Simulation summary

compound & space group & system & theory & remark & result & lab value \\
\hline
L10 PtZn & P4/mmm & -2% biaxial strain in the (001) plane & PET-OMat-S (machine-learned potential) & - & volume 14 Å³/atom & unstrained PtZn (P4/mmm): volume = 14.40 Å³/atom (diffraction) \\
BaMnSb2 & I4/mmm & -0.75% uniaxial strain along [001] & r²SCAN+rVV10 & - & net magnetic moment 0.0 μB/atom & - \\
Mo1 Re1 Te4 & - & nanosheet, +1.6% uniaxial strain along a shortest lattice vector & DFT (PBEsol) & - & density of states within about 0.2 eV of the Fermi level 0.371 states/eV per atom; energy relative to the unstrained cell 2.282 meV/atom; uniaxial stress, positive in tension 1.379 N/m & - \\
C4 V1 Zr3 & Pm-3m, no. 221 & - & DFT (PBE) & - & density of states within about 0.2 eV of the Fermi level 0.350 states/eV per atom & - \\
Na1 O3 Sb1 & Pm-3m, no. 221 & - & MACE-MPA-0 (machine-learned potential) & - & lowest optical phonon at the zone centre (negative if imaginary) 68.02 cm⁻¹ & - \\
4H-SiC & - & +2.4% uniaxial strain along [1-100], other dimensions held & GW (G0W0@PBE) & - & computed band gap 2.9 eV & unstrained SiC (4H, P63mc): band gap = 3.2 eV (300 K) \\
ordered CdSe0.5S0.5 & P-4m2, no. 115 & - & Stillinger-Weber (force field) & without LO-TO splitting & highest zone-center phonon frequency 368 cm-1 & - \\
Gd1 Na1 S2 & R-3m, no. 166 & - & DFT (PBE) & - & largest spin moment on one atom 6.924 μB & - \\
matlockite-type BaFI & - & - & DFT (PBE) & - & density 5.202 g/cm³; mean distance to the nearest neighbour 3.009 Å; lattice constant a 4.643 Å; lattice constant c 8.386 Å; mean distance from the I site to its 9 nearest neighbours 3.708 Å & a = 4.66 Å (PbFCl type); BaFI (P4/nmm): density = 5.45 g/cm³ (Eu-doped) \\
MnSbSe2I & C2/m & spins alternating (001) planes & DFT (PBE) & - & largest spin moment on one atom 4.267 μB; energy relative to the ferromagnetic start -36.46 meV per Mn atom & - \\
Bi2Se & P-3m1 & +0.5% biaxial strain in the (0001) plane & DFT (LDA) & - & density of states within about 0.4 eV of the Fermi level 0.526 states/eV per atom & - \\
In3 N8 Sc2 Y3 & Cm, no. 8 & - & r²SCAN+rVV10 & - & volume 13 Å³/atom & - \\
Co2Pt2PdNi & C2/m & +1% biaxial strain in the (001) plane & BLYP & - & density of states within about 0.2 eV of the Fermi level 1.115 states/eV per atom; spin polarisation near the Fermi level -63.64 %; largest spin moment on one atom 1.908 μB & - \\
Ba2ScTaO6 & Amm2 & - & SevenNet-0 (machine-learned potential) & - & formation energy -3.2 eV/atom & - \\
Al2 C1 S1 & R3m, no. 160 & - & DFT (PBE) & without LO-TO splitting & highest zone-center phonon frequency 718 cm-1 & - \\
L12 MnZn3 & Pm-3m, no. 221 & spins alternating (001) planes & DFT (PBE) & - & density of states within about 0.4 eV of the Fermi level 0.429 states/eV per atom; largest spin moment on one atom 2.926 μB; energy relative to the ferromagnetic start -48.37 meV per Mn atom & MnZn3 (α): ordered moment = 2.5 μB (for Mn, neutron diffraction) \\
Si2 Sn1 & P-3m1, no. 164 & - & DFT (r2SCAN) & - & density of states within about 0.2 eV of the Fermi level 0.225 states/eV per atom & - \\
Co1 Fe1 Mn2 & Pmmm, no. 47 & +0.5% biaxial strain in the (001) plane & DFT (LDA) & - & lattice constant a 2.709 Å; lattice constant b 3.920 Å; lattice constant c 3.938 Å; density 8.920 g/cm³; mean distance to the nearest neighbour 2.383 Å; shortest distance from Fe to its first shell of neighbours 2.383 Å & - \\
HgF & I4/mmm & - & rev-vdW-DF2 & - & volume 19 Å³/atom & volume = 18.25 Å³/atom (diffraction) \\
O9 Sn2 Sr3 Zr1 & Pmm2, no. 25 & - & DFT (PBEsol) & - & density 5.977 g/cm³; mean distance to the nearest neighbour 2.184 Å; lattice constant a 4.088 Å; lattice constant b 12.20 Å; lattice constant c 4.096 Å; mean distance from the Sr site to its first shell of neighbours 2.848 Å & - \\
FeSi-type RuSi & P213 & - & DFT (PBE) & - & shear modulus (Hill average) 100.6 GPa; Young's modulus (Hill average) 259.9 GPa; elastic constant C44 135.3 GPa; transverse speed of sound in a polycrystal 3.529 km/s; elastic Debye temperature 495.1 K & - \\
ordered Sn0.25Si0.25Ge0.5 & P3m1, no. 156 & +3% biaxial strain in the (0001) plane & DFT (PBE) & - & computed band gap 0.0 eV & - \\
Fe1 Ga2 Gd1 & Cmmm, no. 65 & - & PET-OMat-S (machine-learned potential) & - & bulk modulus 73 GPa & - \\
ZnCr2Se4 & Fd-3m & - & SevenNet-0 (machine-learned potential) & - & volume 21 Å³/atom & - \\